Simulation summary

Crystal  Symmetry  System  Theory  Remark  Result  experimental value
L21 NbCo2Al  -  -  DFT (LDA)  -  electronic density of states near the Fermi level (within about 0.2 eV) 0.822 states/eV per atom; average Fermi velocity 2.242 10⁵ m/s; spin polarization ratio near the Fermi energy 2.51 %; maximum local spin moment 0.723 μB  ordered moment 0.67 μB (for Co)
ordered GeS0.5Se1.5  -  freestanding sheet  rSCAN  doubtful  conduction band minimum below the vacuum level 5.92 eV  -
B2 PdAl  -  +0.5% [111] uniaxial strain  MACE-MPA-0 (machine-learned potential)  -  strain-induced change in total energy 0.215 meV atom⁻¹; uniaxial stress (tension positive) 0.953 GPa  -
tetragonal potassium nickel hydride K2NiH4  I4/mmm, #139  -  DFT (LDA)  -  theoretical band-gap energy 1.33 eV  -
CV2  Pbcn  -1% uniaxial strain along [100]  DFT (r2SCAN)  -  maximum first-shell bond length around vanadium 2.037 Å; average transverse strain 0.263 %  -
MoCr3Al2C2  P3m1  +0.5% biaxial strain in the (10-10) plane  DFT (r2SCAN)  -  length of lattice vector c 12.93 Å; ρ 5.910 g/cm^3; average distance from each atom to its closest neighbor 2.151 Å; d_min(Mo–first shell) 2.105 Å; maximum first-shell bond length around molybdenum 2.110 Å; strain perpendicular to the (10-10) plane -0.275 %  -
orthorhombic Mn-Pt-Cu-Ag compound Mn4Pt2CuAg  C222, #21  -  hybrid DFT (HSE06)  -  electronic density of states near the Fermi level (within about 0.2 eV) 0.308 states/eV per atom; spin polarization ratio near the Fermi energy -1.58 %; maximum local spin moment 4.477 μB  -
orthorhombic cadmium tin zinc oxide CdSn3Zn2O6  Cmm2, #35  -  r2SCAN+D3(BJ)  -  ρ 5.690 g/cm^3; average distance from each atom to its closest neighbor 2.068 Å; lattice parameter along the a axis 5.453 Å; b 16.47 Å; length of lattice vector c 4.517 Å; average Cd-site bond length (4 nearest neighbors) 2.241 Å  -
rhombohedral ordered Mg0.5Zn0.5Se  R3m, #160  (10-10)-plane biaxial strain: +0.8%  DFT (LDA)  -  direction-averaged hole mass mh (harmonic mean) 0.336 mₑ  -
cubic Pt-Al compound Pt7Al  Fm-3m, #225  at 6 GPa  r2SCAN+SOC  -  theoretical band-gap energy 0.00 eV  -
tetragonal Hf-Zr-Ag compound HfZrAg  I4mm, #107  -  WC  -  electronic density of states near the Fermi level (within about 0.2 eV) 0.520 states/eV per atom; average Fermi velocity 4.300 10⁵ m/s  -
hexagonal Ba-Mg-Ag compound BaMg6Ag4  P-6m2, #187  -  DFT (r2SCAN)  -  theoretical band-gap energy 0.00 eV  -